Calculations on Ag2ScF5 (Immm, orthorhombic) with HSE yield a theoretical lowest direct bandgap of 3.580 eV.
Calculations on RbTaF6 (rubidium hexafluorotantalate) (Fm-3m, cubic) with HSE yield a theoretical lowest direct bandgap of 8.711 eV.
Calculations on ordered Hf0.5Ti1.5SiC3 (P3m1, trigonal) with HSE yield a theoretical lowest direct bandgap of 1.551 eV.
Calculations on Hg3SSe2 (P3m1) (-2.4% uniaxial strain along [11-20], other dimensions held) with PBE0 (remark: doubtful: the k-mesh, or the interpolation on it, may be too coarse) yield a theoretical lowest direct bandgap of 0.546 eV.
With HSE12s, we obtain for BeZnTe2 (P-4m2, tetragonal) a theoretical lowest direct bandgap of 2.796 eV.
Calculations on Sr2HfSe4 (Pbam) with DD-RSH-CAM yield a theoretical lowest direct bandgap of 2.224 eV.
With HSEsol, we obtain for KTaO3 (KTO) (Pm-3m, cubic) (sheared by +3.6% between the [001] and [110] axes) a theoretical lowest direct bandgap of 4.044 eV, an energy relative to the unstrained structure of 5.535 meV per atom and a τ_shear of 3.968 GPa. In the lab, unstrained KTaO3 (Pm-3m) shows a smallest direct gap of 4.15 eV (295 K, spectroscopic ellipsometry).
With HSE, we obtain for GaN (R3m) (on the lattice of AlN) a theoretical lowest direct bandgap of 3.767 eV. In the lab, unstrained GaN (2H, P63mc) shows a band gap of 3.39 eV (300 K).